Computed values

Calculations on Rb2SeBr4I2 [C2/m, no. 12] with DFT (LDA) (remark: doubtful: it includes the strain energy of another functional's geometry) yield a formation energy of -1.15 eV per atom. With r2SCAN+rVV10, we obtain for YCuAl5 [P4/mmm, no. 123] a density of states within about 0.2 eV of the Fermi level of 0.299 states/eV per atom. Calculations on TiGe [P63/mmc, no. 194] with TM yield a density of states within about 0.2 eV of the Fermi level of 0.283 states/eV per atom and a mean Fermi velocity of 3.508 10⁵ m/s. Calculations on TaVTi4Ga2 [I4/mmm] (+1% biaxial strain in the (001) plane) with v2-sregTM yield a density of states within about 0.2 eV of the Fermi level of 1.147 states/eV per atom, a spin polarisation near the Fermi level of -18.07 % and a largest spin moment on one atom of 1.351 μB. Calculations on RhCdIn [Imma] with MACE-MPA-0 (machine-learned potential) yield a transverse speed of sound in a polycrystal of 2.216 km/s and an elastic Debye temperature of 263.2 K. Calculations on GaAl4N5 [Immm] with SCAN+rVV10 yield a theoretical band gap of 3.75 eV. Calculations on BaCuBi [P-6m2, no. 187] with vdW-DF2 yield a density of states within about 0.2 eV of the Fermi level of 0.083 states/eV per atom. With MACE-MPA-0 (machine-learned potential), we obtain for BaCaPdCd [R3m, no. 160] a lowest optical phonon at the zone centre (negative if imaginary) of 51.84 cm⁻¹. Calculations on Ti4C2SbAs [P-6m2] (on the lattice of Sc4C2SbAs) with DFT-r2SCAN yield a density of states within about 0.2 eV of the Fermi level of 0.568 states/eV per atom. Calculations on Li3Tl [Fm-3m] (at 3 GPa) with HSEsol (remark: without LO-TO splitting) yield a highest zone-center phonon of 392 cm⁻¹. Calculations on Z-phase TaCrN with rev-vdW-DF2 yield a density of states within about 0.2 eV of the Fermi level of 0.357 states/eV per atom. Calculations on Ge3Ga3Sb3SeS2 [P31m] (+1% uniaxial strain along [11-20]) with MACE-MPA-0+D3(BJ) (machine-learned potential) (remark: without LO-TO splitting) yield a highest zone-center phonon of 241 cm⁻¹. With DFT-r2SCAN, we obtain for Sc3In3YN7 [R3m] (remark: without LO-TO splitting) a highest zone-center phonon of 625 cm⁻¹. Calculations on HfAuCuAl [F-43m, no. 216] with MACE-MPA-0 (machine-learned potential) (remark: without LO-TO splitting) yield a highest zone-center phonon of 226 cm⁻¹. With PET-OMat-S (machine-learned potential), we obtain for CaYSb [P4/nmm, no. 129] an elastic constant C44 of 27.01 GPa, a Poisson's ratio (Hill average) of 0.248, a longitudinal speed of sound in a polycrystal of 4.172 km/s, a transverse speed of sound in a polycrystal of 2.414 km/s and an elastic Debye temperature of 255.5 K. Calculations on ZrS [P-62m, no. 189] with revTPSS yield a density of states within about 0.2 eV of the Fermi level of 0.308 states/eV per atom. With r2SCAN0, we obtain for CsYIn2I4Br2 [P1, no. 1] (uniaxially strained by +1% along [001]) a theoretical smallest direct gap of 3.950 eV. With DFT-PBEsol, we obtain for Ta4AlW5 [P4/mmm, no. 123] (-1% isotropic strain within the (001) plane) a density of states within about 0.2 eV of the Fermi level of 0.751 states/eV per atom, an energy relative to the unstrained cell of 3.919 meV/atom and a mean in-plane stress, positive in tension of -3.712 GPa. Calculations on NaBeP [P-6m2, no. 187] with DFT-r2SCAN yield a theoretical band gap of 1.05 eV. Calculations on Sc4BiAs2Te [Cmmm, no. 65] with MS1 yield a volume of 23.5 Å³ per atom. Calculations on Ba3SnO [Pm-3m, no. 221] (cell parameters taken from Sr3SnO) with PET-OMat-S (machine-learned potential) (remark: without LO-TO splitting) yield a highest zone-center phonon of 269 cm⁻¹. Calculations on Ca2CdTeO6 [R3, no. 146] with r2SCAN+D3(BJ) yield a theoretical smallest direct gap of 2.864 eV. Measurements on Ca2CdTeO6 (P21/c) find a band gap of 3.9 eV (powder, diffuse reflectance). With MACE-MPA-0+D3(BJ) (machine-learned potential), we obtain for BaVZnF6 [P312] (remark: without LO-TO splitting) a highest zone-center phonon of 419 cm⁻¹. With DFT-HSE06, we obtain for YAl2B2N5 [Imm2, no. 44] a theoretical band gap of 2.06 eV.